Simulation summary

According to WC, Zr₄Fe₆AlSb in P3̄m1 (spins antiparallel between neighbouring (0001) planes) has a near-Fermi-level density of states (DOS, window half-width ≈ 0.4 eV) of 0.790 states/eV per atom and a largest atomic spin magnetic moment of 1.580 μB.

At the r²SCAN level, V2TaMoSi4 in Pmm2 shows a near-Fermi-level density of states (DOS, window half-width ≈ 0.2 eV) of 0.542 states/eV per atom.

According to PW91, SrSc₂ZrO₆ in P4/mmm (at a pressure of 3 GPa) has a computed bandgap of 1.42 eV.

According to LDA, zinc germanium dinitride in P3m1 (remark: doubtful: it includes the strain energy of another functional's geometry) has an energy relative to the Pna21 phase of 195.0 meV atom⁻¹.

At the PBE+U level, Gd₄AgCoO₈ in Cmmm shows a cell length a of 5.513 angstrom, a cell length b of 12.38 angstrom and a lattice constant c of 5.588 angstrom.

At the PBEsol level, anti-CdI2-type disilver oxide (biaxially strained by +4.5% in the (0001) plane, cell otherwise fixed) shows a near-Fermi-level density of states (DOS, window half-width ≈ 0.2 eV) of 0.661 states/eV per atom, an average Fermi velocity of 3.575 10⁵ m/s, an E(ε) − E(0) of 33.68 meV atom⁻¹ and an average in-plane normal stress (+ tensile, − compressive) of 8.093 GPa.

At the r²SCAN level, BaZrAl8 in C2/m (+2.4% uniaxial strain along [010]) shows a cell volume per atom of 20.9 Å³/atom.

At the PBEsol level, TiAlO3 in R3c shows a cell volume per atom of 9.5 Å³/atom.

According to PBEsol, Ta2Nb3N5 in R-3m (at 20 GPa) has a cell volume per atom of 10.0 Å³/atom.

According to PBEsol, Hg₅STe₄ in R3m (lattice parameters set to Cd₅STe₄ values) has a computed bandgap of 0.00 eV.

At the r2SCAN+rVV10 level, W₄Se₅Te₃ in Cm (remark: doubtful: it includes the strain energy of another functional's geometry) shows an enthalpy of formation of -0.38 eV/atom.

According to r²SCAN, cubic caesium lead bromide has a cell length a of 5.945 angstrom, a density ρ of 4.583 g cm⁻³ and an average distance from each atom to its closest neighbor of 3.219 angstrom. Measurements on it find a = 5.874 Å (cubic perovskite). Measurements on CsPbBr3 (orthorhombic, Pnma) find a density of 4.87 g/cm³ (300 K).

According to PBEsol, CaBi₂ in Cmcm has a near-Fermi-level density of states (DOS, window half-width ≈ 0.2 eV) of 0.398 states/eV per atom.

According to HSE06, Cd2SSe in Pmn21 has a computed bandgap of 1.81 eV.

At the PBEsol level, monoclinic cobalt diantimonide shows a near-Fermi-level density of states (DOS, window half-width ≈ 0.4 eV) of 0.307 states/eV per atom.

At the PET-MAD-S 1.6 (machine-learned potential) level, lonsdaleite germanium shows an arithmetic mean of the Voigt and Reuss shear moduli of 37.99 GPa, a Hill-averaged Young's modulus of 94.01 GPa, a C11 of 114.6 GPa, a C12 of 38.59 GPa, a C13 of 22.76 GPa and a C33 of 139.2 GPa. Experimentally, Ge (Fd-3m) has a shear modulus of 55.3 GPa and a Young's modulus of 132 GPa.

According to LDA, CuPtSb in F-43m has a minimum optical phonon frequency ω_min at the Γ point (imaginary modes negative) of 142.0 cm⁻¹.

At the MACE-MPA-0 (machine-learned potential) level, RuCo₄Si₁₀ in I4/mmm shows an enthalpy of formation of -0.45 eV/atom.

At the SevenNet-l3i5 (machine-learned potential) level, Sr₂HfTiO₆ in Pmm2 (remark: without LO-TO splitting) shows a highest optical phonon frequency at Γ of 741 cm⁻¹.

At the PBE0@PBE level, α-trisilicon tetranitride (biaxially strained by -2.4% in the (0001) plane, cell otherwise fixed) shows a computed minimum direct energy gap of 7.229 eV. When unstrained Si3N4 (P31c) is measured, the optical gap is 5.6 eV (powder, diffuse reflectance edge).

At the PBE level, MgCdZn2O4 in P3m1 shows an arithmetic mean of the Voigt and Reuss shear moduli of 33.45 GPa, a Hill-averaged Young's modulus of 91.32 GPa, a C11 of 157.4 GPa, a C12 of 87.13 GPa and a C13 of 85.64 GPa.

At the PBEsol level, praseodymium oxide chloride in P4/nmm shows a largest atomic spin magnetic moment of 1.903 μB.

According to HSEsol, CuAlTi₂O₆ in R3 (biaxial ε∥ = -1.2%, (0001) plane) has a computed minimum direct energy gap of 2.242 eV.

At the LDA level, Zr2TiMoS8 in P2/m (on the lattice of Zr2TiMoSe8) shows a computed bandgap of 0.00 eV.

At the PBEsol level, AlRhCo₂ in P2/m (lattice parameters set to IrRhCo₂ values) shows an average distance from each atom to its closest neighbor of 2.502 angstrom and a mean bond length between the Al site and its 14 nearest neighbours of 2.740 angstrom.

According to SevenNet-0 (machine-learned potential), Li₂NbOsO₆ in R3 (biaxial ε∥ = -2.4%, (0001) plane) has a cell volume per atom of 10.4 Å³/atom.

At the PBE level, FePd₂ in P3̄m1 shows a total magnetic moment per atom of 1.22 μB per atom.

According to PBE+D3(BJ), SnReS₂Se₂ in P3m1 (-2% [112̄0] uniaxial strain) has a cell volume per atom of 20.8 Å³/atom.

According to rigid-ion Morse (force field), β-quartz GeO2 in P6222 has an energy relative to the P63/mmc phase of -23.90 meV atom⁻¹.

According to MACE-MPA-0+D3(BJ) (machine-learned potential), Sb₂SSeI₂ in Pmn2₁ (remark: without LO-TO splitting) has a highest optical phonon frequency at Γ of 289 cm⁻¹.

At the PBEsol level, TiRu₂Ir in P4/mmm shows a computed bandgap of 0.00 eV.

According to PBEsol, GeSnSbCl in Amm2 has a density ρ of 5.901 g cm⁻³, an average distance from each atom to its closest neighbor of 2.890 angstrom, a cell length a of 3.772 angstrom, a cell length b of 4.086 angstrom and a mean bond length between the Ge site and its 11 nearest neighbours of 3.247 angstrom.